crystal; symmetry; system; theory; remark; result; measured
Co2Ni2Cu3; Imm2; -; EAM (force field); -; lowest optical-branch frequency at the BZ center (negative for an imaginary mode) 73.64 cm⁻¹; -
TiCoNiAl; F-43m; -; HISS; -; theoretical energy gap 0.00 eV; -
K2CaCl4; I4/mmm; on the lattice of K2CaBr4; DD-PBE0; -; theoretical energy gap 7.90 eV; -
In5P3Sb2; Imm2; +1.5% biaxial strain in the (001) plane; GAM; -; "strain energy 2.821 meV/atom; average in-plane normal stress (+ tensile, − compressive) 0.990 GPa"; -
Sr2Pt4SnGeSi2; P-4m2; -; DFT (PBEsol); -; average DOS within approximately ±0.2 eV of the Fermi level 0.429 states/eV per atom; -
Mn2GeBr6; No. 162; -; rev-vdW-DF2; -; theoretical energy gap 1.71 eV; -
Fr8Pd4SbAs3; Imm2; -; PET-MAD-S 1.6 (machine-learned potential); -; E_f -0.43 eV/atom; -
Cd4ZnSe5; No. 82; (001) plane strained biaxially by -2.4%; HSE06 hybrid DFT; -; conduction-band effective mass 0.11 m0; -
Co4Si; No. 87; (001)-layered antiferromagnetic order; r2SCAN meta-GGA; -; theoretical energy gap 0.00 eV; -
zinc-blende NbN; -; at p = 1.5 GPa; r2SCAN meta-GGA; -; "ρ 6.668 g/cc; average nearest-neighbor distance ⟨d_NN⟩ 2.052 Å; minimum nearest-neighbour distance for Nb 2.052 Å"; NbN (δ, cubic, B1 (rock-salt), Fm-3m) at ambient pressure: density 8.2 g/cm³ (directly measured density)
Nb4O5; P42/nmc; -1.6% biaxial strain in the (110) plane; PET-OMat-S (machine-learned potential); -; atomic volume 12.1 Å³/atom; unstrained Nb4O5 (P42/nmc): volume 11.83 Å³/atom (diffraction)
LuCuBi2; No. 129; fixed LuCuSb2 cell; HSE06 hybrid DFT; -; theoretical energy gap 0.00 eV; -
Sn2CrTe2F2; No. 115; -; PET-OMat-S (machine-learned potential); not the ground state; atomic volume 23.1 Å³/atom; -
Au2Se; No. 224; -; r2SCAN meta-GGA; -; theoretical energy gap 2.01 eV; -
PdNi6; No. 12; -; EAM (force field); -; "Voigt–Reuss–Hill shear modulus 68.08 GPa; Young's modulus (Voigt–Reuss–Hill average) 179.8 GPa; ν_VRH 0.321; v_L (polycrystal) 5.231 km s⁻¹; aggregate shear-wave velocity V_S 2.688 km s⁻¹; elastic Debye temperature θ_D 396.5 K"; -
Ge9C; I-4; -; OFR2; -; atomic volume 20.0 Å³/atom; -